Bi<sub>2</sub>Ba<sub>2</sub>O<sub>2</sub>Se<sub>3</sub> in C2/m, S substitutional on Se (6-fold site), sublattice concentration 1/9 by DFT-PBEsol → substitution energy E<sub>sub</sub> 0.0 eV
Heusler Ru<sub>2</sub>AlTi, neutral Ti vacancy, 32-atom simulation cell, with respect to the elemental phases by DFT-PBEsol → defect formation energy 4.7 eV
L12 SnPd<sub>3</sub>, neutral Pd vacancy, 32-atom supercell, Sn-rich conditions by DFT-PBE → defect formation energy 0.5 eV
Al<sub>2</sub>Ga<sub>2</sub>NP<sub>3</sub> in C2, Ge substitutional on N, sublattice concentration 1/4 by DFT-PBE → lattice parameter along the a axis 11.93 angstrom, lattice constant b 5.302 angstrom, lattice parameter c 5.307 angstrom, ⟨d⟩ from the doped site to its 4 NNs 2.406 angstrom, lattice volume change on a per-atom basis 4.842 %
Ga<sub>4</sub>Te<sub>2</sub>SeS in P3m1, Cl substitutional on S, sublattice concentration 1/4 by DFT (LDA) (remark: doubtful: the moment doesn't fit the electron count, so bands are partly filled on this k-mesh) → calculated ε(lowest unoccupied) − ε(highest occupied) 0.000 eV
SnPb<sub>4</sub>Se<sub>5</sub>(100) slab in I4/mmm, 8.8 Å thick layer by DFT-PBE → mean distance to the closest neighbouring atom 2.869 angstrom, z<sub>max</sub> − z<sub>min</sub> of the slab's atomic positions 6.602 angstrom, shortest interatomic distance 2.818 angstrom
Ge<sub>2</sub>HfSiN<sub>4</sub>O<sub>2</sub> in P1 by DFT-PBE (remark: doubtful: it includes the strain energy of another functional's geometry) → formation energy per atom -1.1 eV atom⁻¹
defect stannite zinc thiogallate(101) slab, 18.6 Å thick layer by PET-MAD-S 1.6 (machine-learned potential) → surface energy 0.6 J/m²
InGaO3 in R-3, (0001) surface, 9.4 Å film by PBE0@PBE → calculated VBM–CBM gap 4.2 eV; vs expt.: bulk InGaO3 (β-Ga2O3 type, C2/m): band gap 3.3 eV (approximate)
Al<sub>2</sub>ScYO<sub>6</sub> in R32 by DFT-r2SCAN → cell volume per atom 10 Å^3/atom
GaInSe<sub>2</sub> in P3m1, free-standing 2D crystal, number of layers: 2 by vdW-DF-C09 → VBM depth below vacuum 5.8 eV
palladium diselenide in Pbca, neutral Se-on-Pd antisite defect, 24-atom supercell, Se-rich conditions by rev-vdW-DF2 (remark: doubtful: it includes the strain energy of another functional's geometry) → defect formation energy 1.3 eV
Al<sub>2</sub>GeSiO<sub>7</sub>(010) slab in Cm, 11.8 Å thick layer by revPBE → VBM depth below vacuum 7.0 eV
Zr3MoC4 in C2/m by DFT-PBEsol → shortest interatomic distance 2.221 angstrom
stishovite (silica) in P4<sub>2</sub>/mnm by DFT-r2SCAN → calculated largest energy gap near the Fermi level 6.476 eV, calculated ε(lowest unoccupied) − ε(highest occupied) 6.476 eV; vs expt.: optical gap 8.75 eV (single crystal, 290 K, optical absorption threshold)
rhombohedral Bi3AlO6 in R3, point defect Sn_{Bi} (site 3 of 3), substitution level 1/9 by revPBE → calculated largest energy gap near the Fermi level 1.076 eV, calculated ε(lowest unoccupied) − ε(highest occupied) 0.369 eV
SnPBr in Cm by GLLB-SC → conduction-band effective mass 0.43 m_e
MoTiN<sub>2</sub>(10-10) slab in P-3m1, 7.4 Å thick layer by DFT-PBE → surface energy 2.0 J/m²
Na3ScCl6 in P21/c, (010) surface, 14.4 Å film by DFT-PBE → mean distance to the closest neighbouring atom 2.558 angstrom, z<sub>max</sub> − z<sub>min</sub> of the slab's atomic positions 13.48 angstrom, shortest interatomic distance 2.375 angstrom
germanium diselenide in Fdd2 by DFT-PBE → cell volume per atom 34 Å^3/atom
bismuth tellurochloride in P6<sub>3</sub>mc, free-standing 2D crystal, number of layers: 3 by r2SCAN+rVV10 (remark: doubtful) → electron affinity χ 6.6 eV
Li2PNO2 in Cmc21, C substituting for N, 12.5% C by AM05 → total spin moment per cell 1 μB, maximum local spin moment 0.653 μB
TiHfC<sub>2</sub>(10-10) slab in R-3m, 3.6 Å thick layer by DFT (LDA) → electron affinity χ 3.5 eV
ScYN<sub>2</sub>(100) slab in P4/nmm, 5.0 Å thick layer by DFT-r2SCAN → mean distance to the closest neighbouring atom 2.185 angstrom, z<sub>max</sub> − z<sub>min</sub> of the slab's atomic positions 3.295 angstrom, shortest interatomic distance 2.089 angstrom
CdCoAs(100) slab in P4/nmm, 10.0 Å thick layer by DFT-PBEsol → total magnetic moment per atom 0.0 μB per atom
In<sub>2</sub>PAs(11-20) slab in R3m, 10.6 Å thick layer by rev-vdW-DF2 → VBM depth below vacuum 5.2 eV
CdI2-type nickel dioxide by HSE03 → calculated smallest direct gap 2.322 eV
MgSn3O4 in Pmm2 by HSE06@PBE → calculated largest energy gap near the Fermi level 0.855 eV, calculated ε(lowest unoccupied) − ε(highest occupied) 0.855 eV
Ga<sub>3</sub>AlSb<sub>4</sub> in P-43m, neutral Li at an interstitial site, 32-atom simulation cell, with respect to the elemental phases by PET-OMAD-S (machine-learned potential) → defect formation energy -0.7 eV
Fe2Pd3Pt3 in Fmm2 by EAM (force field) → Hill-averaged shear modulus G<sub>H</sub> 65.22 GPa, Young's modulus (Voigt–Reuss–Hill average) 179.6 GPa, Γ-point frequency of the computational cell's topmost phonon branch 229.6 cm-1, mixing enthalpy with respect to Pmmm FePd<sub>3</sub> and Pmmm FePt<sub>3</sub> 17.59 meV per atom
YAgTe2 in P-421m, (100) surface, 6.9 Å film by DFT-PBE → calculated VBM–CBM gap 1.4 eV
WGeSi in Cmcm, Sn substitutional on Si, sublattice concentration 1/12 by vdW-DF-cx (remark: doubtful: it includes the strain energy of another functional's geometry) → substitution energy E<sub>sub</sub> 1.8 eV